DFT results

orthorhombic ScIrGa2 (space group Cmcm, no. 63), external pressure of 1.5 GPa; r²SCAN; atomic volume: 16.5 Å³/atom
trigonal Y2ZrN3 (space group P-3m1, no. 164), external pressure of 12 GPa; r2SCAN+D3(BJ); atomic volume: 12.8 Å³/atom
rhombohedral BaSrSe2O6 (space group R-3, no. 148); r2SCANh+SOC; atomic volume: 17.9 Å³/atom
monoclinic SbN (space group C2/m, no. 12); rev-vdW-DF2 (remark: doubtful); atomic volume: 31.2 Å³/atom
rhombohedral Hg6ZnS2Se5 (space group R3m, no. 160); vdW-DF2; atomic volume: 31.6 Å³/atom
NbW2MoB4 (space group Amm2); r²SCAN; atomic volume: 10.6 Å³/atom
δ-WN (space group P-6m2); PET-OMAD-S (machine-learned potential); atomic volume: 10.1 Å³/atom; vs observed: volume 10.23 Å³/atom (diffraction)
tetragonal Ti3MoGa2 (space group P4/mmm, no. 123); PET-MAD-S 1.6 (machine-learned potential); atomic volume: 15.8 Å³/atom
trigonal MoSiGe (space group P3212, no. 153), external pressure of 9 GPa; HSE; atomic volume: 13.4 Å³/atom
cubic RuCuAl6 (space group Fm-3m, no. 225); TM; atomic volume: 14.1 Å³/atom
AcAg2BS4 (space group I222), -2.4% uniaxial strain along [100]; GGA-PBEsol; atomic volume: 19.2 Å³/atom
Cu2HgSnS4 (space group I-42m), +0.75% biaxial strain in the (001) plane; MACE-MPA-0 (machine-learned potential); atomic volume: 22.0 Å³/atom